First-principles data

Task: estimate the HSE06 result for Tl3IBrF (space group P21/m).
Answer: theoretical bandgap 3.21 eV

Task: estimate the r²SCAN result for Li2ZrWN4 (space group Pmn21).
Answer: theoretical bandgap 2.48 eV

Q: What does HSE06 give for ScPaV2O8 (space group I-4)?
A: The theoretical bandgap is 2.18 eV.

Task: estimate the HSE06 result for FrZn3F9 (space group P6/mmm).
Answer: theoretical bandgap 0.00 eV

Q: What does r²SCAN+U give for LiCrP2O7 (space group P21)?
A: The theoretical bandgap is 3.12 eV.

Task: estimate the HSE06 result for CaPt2O6 (space group P-31m).
Answer: theoretical bandgap 0.00 eV

Task: estimate the r²SCAN result for the Ir-Pd-Ga compound IrPd2Ga2 (space group Cmmm).
Answer: theoretical bandgap 0.00 eV

Q: What does HSE06 give for the gallium aluminum boride GaAl2B28 (space group P1)?
A: The theoretical bandgap is 0.12 eV.

Q: What does HSE06 give for the manganese scandium uranium oxide MnSc2UO8 (space group Cmmm)?
A: The theoretical bandgap is 2.79 eV.

Q: What does HSE06 give for the magnesium osmium oxide Mg3OsO6 (space group R-3)?
A: The theoretical bandgap is 0.00 eV.

Q: What does HSE06 give for K4CdAsP (space group R3m)?
A: The theoretical bandgap is 1.39 eV.

Task: estimate the HSE06 result for the thallium uranium plutonium telluride Tl3UPu3Te8 (space group R-3m).
Answer: theoretical bandgap 1.17 eV

Q: What does HSE06 give for the iron scandium vanadium oxide FeSc2VO6 (space group P1)?
A: The theoretical bandgap is 1.84 eV.

Q: What does HSE06 give for Sr2GeCl6 (space group P21/c)?
A: The theoretical bandgap is 4.57 eV.

Task: estimate the r²SCAN+rVV10 result for C12H14Cl2N2OS (space group P-1).
Answer: theoretical bandgap 3.02 eV

Task: estimate the HSE06 result for C14H19NO (space group P21).
Answer: theoretical bandgap 4.92 eV

Task: estimate the GW (G0W0 from r²SCAN) result for Sr2Ge3O8 (space group C2/m).
Answer: theoretical bandgap 5.43 eV

Q: What does HSE06 give for Ba6Bi2AsP (space group P21/c)?
A: The theoretical bandgap is 1.19 eV.

Task: estimate the HSE06 result for the lanthanum scandium oxide La2Sc2O5 (space group Imma).
Answer: theoretical bandgap 0.00 eV

Q: What does HSE06 give for the holmium thulium silver telluride HoTmAg2Te4 (space group Cmm2) (remark: 4f levels left out)?
A: The theoretical bandgap is 1.40 eV.

Q: What does r²SCAN give for La2Mn2O3Se2 (space group I4/mmm)?
A: The theoretical bandgap is 1.31 eV.
Measurements on it find an optical gap of 1.56 eV (single crystal, dark exciton).

Q: What does HSE06 give for RhCu5Au4 (space group P4/mmm)?
A: The theoretical bandgap is 0.00 eV.

Q: What does GW (G0W0 from r²SCAN) give for ordered Hf0.875Ti0.125O2 (space group P1)?
A: The theoretical bandgap is 5.13 eV.

Q: What does r²SCAN+rVV10 give for FrSnAs (space group P63mc)?
A: The theoretical bandgap is 0.42 eV.

Q: What does r²SCAN+rVV10 give for Cs2TaI2Cl4 (space group I4/mmm)?
A: The theoretical bandgap is 0.11 eV.

Q: What does HSE06 give for Na2Ho2B2TeO10 (space group P21/c) (remark: 4f levels left out)?
A: The theoretical bandgap is 5.03 eV.

Task: estimate the HSE06 result for La5S4Br (space group R-3m).
Answer: theoretical bandgap 0.00 eV

Q: What does HSE06 give for Rb2CeBr4F2 (space group C2/m)?
A: The theoretical bandgap is 2.37 eV.

Q: What does r²SCAN give for Ag5Br5F2 (space group C2/m)?
A: The theoretical bandgap is 0.00 eV.

Q: What does r²SCAN+rVV10 give for La4As2TeSe (space group P2/m)?
A: The theoretical bandgap is 0.00 eV.

Q: What does r²SCAN give for the manganese rhodium arsenide MnRhAs2 (space group Pmc21)?
A: The theoretical bandgap is 0.00 eV.

Q: What does HSE06 give for the rubidium lithium tin fluoride RbLi2SnF8 (space group P-1)?
A: The theoretical bandgap is 4.37 eV.